r2SCAN+rVV10 run on HfSnS2Te2 (P-3m1), biaxially strained by +2% in the (0001) plane, cell otherwise fixed finished: computed energy band gap = 0.00 eV
r2SCAN meta-GGA run on CoNi12Ag3 (P4/mmm) finished: computed energy band gap = 0.00 eV
HSE06+D3 run on Sr2CaBr6 (C2/m), -1.5% [001] uniaxial strain finished: computed energy band gap = 5.44 eV
r2SCAN meta-GGA run on AgTi4 (R-3m), at the lattice parameters of AgAl4 finished: computed energy band gap = 0.00 eV
HSE06+D3(BJ) run on C7H4Cl2O (P21), under an applied pressure of 4 GPa finished: computed energy band gap = 3.48 eV
HSE06 hybrid DFT run on Sr2CoZnO2S2 (P3m1) finished: computed energy band gap = 3.15 eV
LAK run on HfPdBi (P-62m) finished: computed energy band gap = 0.00 eV
r2SCAN meta-GGA run on 2H beta-CuCNS, +3.38% shear, axes [0001] and [11-20] finished: computed energy band gap = 2.17 eV; vs experiment: unstrained CuCNS (P63mc): band gap 3.6 eV
HSE06 hybrid DFT run on LaTaO4 (Pbca) finished: computed energy band gap = 3.98 eV
AM05 run on ZnTiF6 (Fm-3m), under an applied pressure of 8 GPa finished: computed energy band gap = 4.61 eV
HSE06 hybrid DFT run on Hf5Al2N3 (R-3m), +1% uniaxial strain along [11-20], other dimensions held finished: computed energy band gap = 0.00 eV
HSE06 hybrid DFT run on BaSrPbRuO6 (F-43m) (remark: not the ground state) finished: computed energy band gap = 0.00 eV
DFT (PBEsol) run on Ga2SbAs (P1), Cm-type order, 58% pairs of dissimilar atoms finished: computed energy band gap = 0.00 eV; vs experiment: GaAs0.5Sb0.5 (alloy, F-43m): band gap 0.81 eV
HSE06 hybrid DFT run on In2GaSbAs4 (I-42m), at the lattice parameters of In2GaAlAs4 finished: computed energy band gap = 0.00 eV
HISS run on L12 TmIn3 finished: computed energy band gap = 0.00 eV; vs experiment: band gap 0 eV (metallic, no gap)
PBE0-1/3 run on NaBe2Zn2P3 (R3m), R3m-type order, 67% pairs of dissimilar atoms finished: computed energy band gap = 2.25 eV
r2SCAN meta-GGA run on CsGeN (P4/nmm) finished: computed energy band gap = 2.65 eV
DSH run on Sr3Zn3SeTeS4 (C2) finished: computed energy band gap = 2.42 eV
HSE06 hybrid DFT run on Ag3Pd5 (Cm) finished: computed energy band gap = 0.00 eV
HSE06@PBE run on orthorhombic CsPbBr3, -1.5% equibiaxial strain in (010) finished: computed energy band gap = 3.55 eV
PBEsol+DMFT run on CrIr3 (Pm-3m), +1.5% [111] uniaxial strain, lateral dimensions fixed finished: computed energy band gap = 0.00 eV
HSE06 hybrid DFT run on Ca2FeMoO6 (P4/mmm) (remark: doubtful) finished: computed energy band gap = 0.00 eV
HSE06+D3(BJ) run on 1T-PtS2 finished: computed energy band gap = 1.15 eV; vs experiment: band gap 0.95 eV (layer-type structure)
r2SCAN+D3(BJ) run on SbAs3Se2Te4 (Pm) finished: computed energy band gap = 0.30 eV